Formula  Space group  System  measured  Theory  Remark  Result
3C-SiC  F-43m  -  volume = 10.35 Å³/atom (diffraction)  DFT-LDA  -  volume 10.1 Å³ per atom
wurtzite CdTe  P63mc  (11-20) surface, 11.7 Å film  CdTe (P63mc): band gap = 1.47 eV (film, UV-Vis absorption)  DFT (PBE)  -  theoretical smallest direct gap 1.428 eV
BiSbSeTe2  R3m  2D sheet, 2-layer slab  -  optB88-vdW  doubtful  electron affinity 3.53 eV
scandium orthoaluminate (ScAlO3)  R3c  (11-20)-oriented surface, 5.1-Å-thick slab  -  DFT (PBEsol)  -  ionization energy 6.49 eV
BaSr3F4I4  -  sheet  -  PBE0@PBE  doubtful  electron affinity 1.56 eV
hexagonal close-packed titanium (11-20)  -  8.8-Å-thick slab  -  DFT (PBE)  doubtful  density of states within about 0.2 eV of the Fermi level 1.105 states/eV per atom
rhombohedral Sb2Se3  R-3m  sheet, 1 layer  Sb2Se3 (orthorhombic, Pbnm setting, Pnma): ionisation energy = 5.13 eV ((100) face, XPS valence band edge and secondary electron cut-off)  PBE+D3(BJ)  -  ionization energy 5.39 eV
magnesium metasilicate (MgSiO3)  Pnma  (001)-oriented surface, 7.2-Å-thick slab  -  DFT (PBE)  -  electron affinity 3.41 eV